Calculated properties

According to r2SCAN+SOC, Hf4RhCu [P4/mmm, #123] has an atomic volume of 18.6 Å³ per atom.
At the DFT-PBEsol level, MoIr [P-6m2, #187] shows an atomic volume of 14.5 Å³ per atom. In the lab, MoIr (Pmma) shows a volume of 14.64 Å³/atom (diffraction).
According to DFT-HSE06, PdZn5 [P-62m, #189] has an atomic volume of 14.4 Å³ per atom.
According to DFT-HSE06, NaO4Cl [I-42m] has an atomic volume of 13.5 Å³ per atom. Experiment gives NaO4Cl (Cmcm) a volume of 13.58 Å³/atom (diffraction).
At the DFT-PBEsol level, ordered Hf1.5Zr0.5Ge0.5Si0.5 [C2, #5] shows an atomic volume of 18.6 Å³ per atom.
According to BEEF-vdW, GaAl3N3P [P3m1, #156] has an atomic volume of 13.9 Å³ per atom.
At the GFN1-xTB (tight binding) level, 10H-silicon carbide [P3m1, #156] (-0.5% biaxial strain in the (10-10) plane) shows an atomic volume of 11.2 Å³ per atom. Experimentally, unstrained SiC (P3m1) has a volume of 10.34 Å³/atom (diffraction).
According to DFT-r2SCAN, Au2InPdSb2 [R3m] has an atomic volume of 23.1 Å³ per atom.
According to PBEsol+D3(BJ), InGa2Al3Sb6 [P3m1, #156] has an atomic volume of 28.8 Å³ per atom.
According to DFT (LDA), HgF2 (mercuric fluoride) [Fm-3m, #225] has an atomic volume of 13.6 Å³ per atom. When it is measured, the volume is 14.17 Å³/atom (diffraction).
According to DFT-PBEsol, ordered Cd0.6Hg0.4S0.2Te0.8 [R3m, #160] has an atomic volume of 32.3 Å³ per atom.
According to EAM (force field), Ti2CuAl3 [R-3m, #166] (+2.25% biaxial strain in the (11-20) plane) (remark: doubtful: it relaxed to a cell whose proportions differ from the given one's by over 8%) has an atomic volume of 16.6 Å³ per atom.
At the DFT-PBEsol level, TlInSeCl6 [I-4, #82] (-0.8% uniaxial strain along [001]) shows an atomic volume of 25.6 Å³ per atom.
According to DFT-PBEsol, NbTa2C2 [R-3m, #166] has an atomic volume of 12.6 Å³ per atom.
At the r2SCAN+SOC level, ZrZn2Ga [I4/mmm, #139] shows an atomic volume of 16.9 Å³ per atom.
At the SG4 level, Sc6Ir3RuTl2 [I4mm, #107] shows an atomic volume of 18.3 Å³ per atom.
At the DFT-PBEsol level, Pd2AgZn [Fm-3m, #225] shows an atomic volume of 14.7 Å³ per atom.
At the HISS+SOC level, PtIrSi [P4/nmm, #129] shows an atomic volume of 14.6 Å³ per atom.
At the vdW-DF3-opt1 level, IrAlCu2 [P4mm, #99] shows an atomic volume of 12.6 Å³ per atom.
According to rMS-RPBEl, Pt3CuAl2 [P3m1, #156] (+2.4% biaxial strain in the (0001) plane) has an atomic volume of 15.0 Å³ per atom.
At the WC level, CsC2N2Br [R-3m, #166] shows an atomic volume of 33.7 Å³ per atom.
At the DFT-r2SCAN level, ordered Y3Al0.5Ga0.5N [Fm-3m, #225] shows an atomic volume of 21.5 Å³ per atom.
According to r2SCAN-L, V4InC2As [P-6m2] has an atomic volume of 12.7 Å³ per atom.
At the r2SCAN+SOC level, ZrAu3 [P63/mmc, #194] shows an atomic volume of 18.3 Å³ per atom.
According to HISS, CoZn5 [R32, #155] has an atomic volume of 13.1 Å³ per atom.
According to r2SCAN+rVV10+SOC, PbHgSSe [P63mc, #186] (at 1 GPa) has an atomic volume of 27.6 Å³ per atom.
At the BEEF-vdW level, In2Bi2Se5 [P-3m1] shows an atomic volume of 29.6 Å³ per atom.
At the DFT-PBEsol level, K2CaTe2 [Ibam, #72] shows an atomic volume of 41.7 Å³ per atom.
According to HISS, Pt3Au6Zn2Hg [Cmm2, #35] has an atomic volume of 16.5 Å³ per atom.
According to DFT-r2SCAN, BaLa2TiO6 [R3, #146] has an atomic volume of 16.1 Å³ per atom.
According to DFT-PBEsol, Fe4Ir [I4/m, #87] (+3% uniaxial strain along [110]) has an atomic volume of 11.9 Å³ per atom.
At the rSCAN level, ordered CaSe0.5Te0.5 [R3m, #160] shows an atomic volume of 29.6 Å³ per atom.